[HSE06@PBE] MgZnO2 (P4/mmm), -1.5% uniaxial strain along [100]: theoretical band-gap energy = 3.6 eV; vs experiment: Mg0.5Zn0.5O (alloy): band gap = 4.5 eV (film, metastable solid solution)
[PET-OMat-S (machine-learned potential)] RuAl2 (I4/mmm): c44 = 154.5 GPa, Poisson's ratio (Voigt–Reuss–Hill average) = 0.235, vL (polycrystal) = 7.122 km s⁻¹, transverse sound velocity vt of the polycrystalline aggregate = 4.192 km s⁻¹, θD from elastic constants = 573.7 K; vs experiment: RuAl2 (orthorhombic TiSi2 type, Fddd): Debye temperature = 520 K (ceramic, from elastic constants, ultrasonic pulse echo)
[bond-order (force field)] Cd2 Se1 Te1 (R3m, #160), biaxial ε∥ = +1%, (0001) plane: atomic volume = 31 Å3/atom
[rev-vdW-DF2+U] Ni3 O6 S1 (R3, #146) (remark: not the ground state): theoretical band-gap energy = 1.7 eV
[mBJ] Al8 In2 P5 Sb5 (Cm, #8), +1.5% [010] uniaxial strain: directional harmonic mean hole mass ⟨1/mh*⟩⁻¹ = 0.388 m_e
[PBE] Ni1 Sn2 Zn1 (P-3m1, #164): enthalpy of formation = -0.1 eV per atom
[PBEsol] Al4 Co1 Ni1 Ru2 (R-3m, #166): atomic volume = 12 Å3/atom
[PBE] N5 Nb3 Ta2 (P-6m2, #187), biaxial ε∥ = -2.25%, (0001) plane: out-of-plane strain normal to (0001) = 0.841 %
[r2SCAN] zincblende cadmium telluride (F-43m, #216): theoretical band-gap energy = 1.2 eV; vs experiment: band gap = 1.56 eV (0 K)
[PBEsol] LiAgSbNi3O8 (R3m): theoretical density = 5.956 g/cc, nearest-neighbor distance averaged over all atoms = 1.954 angstrom, a-axis length = 5.888 angstrom, unit-cell edge length c = 15.06 angstrom, mean bond length between the Sb site and its 6 nearest neighbours = 2.023 angstrom
[r2SCAN+D3(BJ)-ATM] Bi1 Br8 Ta1 (P2/m, #10) (remark: without LO-TO splitting): ω_max(Γ) = 251 cm^-1
[PBEsol] Ag1 Cu1 S4 Tl2 (I-4, #82) (remark: doubtful): arithmetic mean of the Voigt and Reuss shear moduli = 18.20 GPa, VRH-averaged elastic modulus E = 49.75 GPa, c11 = 74.19 GPa, c12 = 56.01 GPa, c13 = 55.35 GPa, c33 = 78.18 GPa
[r2SCAN] cubic perovskite cesium cadmium fluoride (Pm-3m, #221), biaxial ε∥ = -2.4%, (001) plane: theoretical minimum vertical band gap = 5.402 eV
[PBE] B2 N1 P1 (R3m, #160), biaxial ε∥ = -2%, (0001) plane: lowest Γ-point phonon frequency excluding acoustic modes (imaginary reported as negative) = 302.5 cm^-1
[PBEsol] CrFeB4 (P-6m2) (remark: without LO-TO splitting): ω_max(Γ) = 772 cm^-1
[MACE-MPA-0+D3(BJ) (machine-learned potential)] Li2 O6 Sb1 Ta1 (R-3, #148) (remark: without LO-TO splitting): ω_max(Γ) = 832 cm^-1
[LDA] Ag1 S1 Te1 Y1 (Pmm2, #25), biaxial ε∥ = +1%, (001) plane (remark: doubtful: the gap is so narrow that the bands may be crossed or inverted): theoretical minimum vertical band gap = 0.492 eV
[PBEsol] Co1 Cu3 (I4/mmm, #139): enthalpy of formation = 0.2 eV per atom
[PBEsol] zinc-blende ZnS (F-43m), -3.6% biaxial strain in the (001) plane, other dimensions held: lowest Γ-point phonon frequency excluding acoustic modes (imaginary reported as negative) = 311.7 cm^-1
[r2SCAN] Mn1 N2 Na4 S1 (P4/mmm, #123), at 3 GPa: a-axis length = 3.683 angstrom, unit-cell edge length c = 8.487 angstrom, theoretical density = 2.986 g/cc, nearest-neighbor distance averaged over all atoms = 2.235 angstrom, shortest Na nearest-neighbour distance = 2.359 angstrom, largest Na–ligand distance in the first coordination shell = 2.435 angstrom
[SevenNet-0+D3(BJ) (machine-learned potential)] Al2 O6 Sc1 Y1 (P21/c, #14): atomic volume = 11 Å3/atom
[r2SCAN] CoPtNi2Si4 (Pm), +2% uniaxial strain along [001]: atomic volume = 13 Å3/atom
[TASK] Al1 As4 Ga2 In1 (Cm, #8), -0.75% [001] uniaxial strain: directional harmonic mean hole mass ⟨1/mh*⟩⁻¹ = 0.198 m_e
[PBEsol] Al2 Co1 Ni2 Ti1 (Amm2, #38), at 8 GPa: atomic volume = 12 Å3/atom